Calculated properties

formula & space group & system & functional & remark & result & measured \\
\hline
double perovskite UMgBa$_2$O$_6$ & - & neutral $\mathrm{H_{i}}$, 40-atom simulation cell & PBEsol+U+D3(BJ)-ATM & - & total spin moment per cell 1 μ_B; maximum atom-resolved spin moment 0.811 μ_B & - \\
Ba$_8$Pd$_3$P & #166 & Va$_\text{Pd}^{×}$, supercell size: 24 atoms, reference: pure elements & DFT-r2SCAN & - & defect formation energy 1.3 eV & - \\
BaI$_4$ & #2 & (100) facet, 11.5-Å-thick slab & revTPSS & - & electron affinity 4.4 eV & - \\
SrMgO2 & P3121 & - & mBEEF & - & formation energy per atom -2.9 eV atom⁻¹ & - \\
YV$_6$Sn$_6$ & #191 & In$_\text{Sn}$ (6-fold site), In doping level: 16.7% & DFT-HSE06 & - & N(E) within ~0.4 eV of E$_F$ 0.424 states/eV per atom & - \\
tetradymite-type Bi$_2$Se$_2$Te & - & As$_\text{Bi}$, 1 of 14 replaced & DFT (LDA) & - & calculated largest gap near E$_F$ 0.640 eV; calculated ε(lowest unoccupied) − ε(highest occupied) 0.640 eV & undoped Bi2Se2Te (alloy, R-3m): band gap 0.25 eV (ARPES at 10-80 K) \\
Pd$_2$AuGa$_2$ & #127 & Cd$_\text{Au}$, 1 of 6 replaced & DFT-r2SCAN & doubtful & N(E) within ~0.4 eV of E$_F$ 0.255 states/eV per atom & - \\
Ta$_2$O$_5$ & #65 & Pd$_\text{Ta}$, 1 of 8 replaced & CAM-B3LYP & - & calculated ε(lowest unoccupied) − ε(highest occupied) 3.012 eV; total spin moment per cell 1 μ_B; maximum atom-resolved spin moment 0.357 μ_B & - \\
BaSrCuSi$_2$O$_7$ & #4 & - & MACE-MPA-0 (machine-learned potential) & - & cell volume per atom 15 Å³ per atom & - \\
Ti$_4$MnCu & #123 & Zr$_\text{Ti}$ (13-fold site), 1 of 16 replaced & DFT-HSE06 & - & substitutional energy 0.5 eV & - \\
Nb2WRuO8 & Cmmm & (010) surface, 6.9 Å film & DFT-r2SCAN & - & vacuum work function 4.9 eV & - \\
SnSSe & #5 & Va$_\text{Sn}^{×}$, supercell size: 36 atoms, reference: pure elements & MS0 & doubtful: it includes the strain energy of another functional's geometry & defect formation energy 2.2 eV & - \\
Mo$_2$Re$_2$S$_5$Te$_3$ & #6 & Va$_\text{Te}^{×}$ (site 3 of 3), 48-atom host supercell & DFT-r2SCAN & - & N(E) within ~0.4 eV of E$_F$ 0.362 states/eV per atom & - \\
CuI$_2$O$_6$ & #11 & - & mBEEF & doubtful & calculated largest gap near E$_F$ 1.308 eV & - \\
antiperovskite La3InN & Pm-3m & - & DFT-r2SCAN & - & N(E) within ~0.4 eV of E$_F$ 0.494 states/eV per atom & - \\
Hf3TiO8 & P-43m & neutral O interstitial, 24-atom cell & DD-RSH-CAM & - & calculated largest gap near E$_F$ 6.064 eV; calculated ε(lowest unoccupied) − ε(highest occupied) 6.064 eV & - \\
B1 AlN & - & Fe$_\text{Al}$, 1 of 16 replaced & DFT-r2SCAN & - & total spin moment per cell 5 μ_B; maximum atom-resolved spin moment 3.945 μ_B & - \\
PbBi$_3$Fe$_3$TiO$_{12}$ & #1 & Pb$_\text{Bi}^{×}$ (site 2 of 3), 40-atom host supercell & SCAN+rVV10 & not the ground state & calculated ε(lowest unoccupied) − ε(highest occupied) 0.749 eV & - \\
Co$_5$NiGa$_6$ & - & (010) slab, around 12 Å thick, {110} surface in the parent cubic setting, substitutional Rh on the outermost Co sites & DFT-HSE06 & - & vacuum work function 4.8 eV & - \\
Cs$_2$CaI$_4$ & #139 & Br$_\text{I}$ (2-fold site), 1 of 20 replaced & AM05 & doubtful: it includes the strain energy of another functional's geometry & substitutional energy -0.4 eV & - \\
TaV$_3$Mo$_2$Os$_2$ & #224 & - & DFT-PBEsol & - & calculated energy gap 0.0 eV & - \\
Y2ScAu2 & P4/mbm & - & r2SCAN+SOC & - & N(E) within ~0.2 eV of E$_F$ 1.218 states/eV per atom & - \\
TiMnGaC & #186 & - & DFT-PBEsol & - & N(E) within ~0.2 eV of E$_F$ 0.594 states/eV per atom; spin polarisation in the vicinity of the Fermi level 16.84 %; G$_{VRH}$ 102.6 GPa; Young's modulus E in the Hill approximation 247.9 GPa; single-crystal elastic constant C11 265.4 GPa; single-crystal elastic constant C12 90.93 GPa & - \\
Ba$_2$CrO$_3$F & #129 & - & r2SCAN+rVV10 & - & net spin moment 0.4 μB per atom & - \\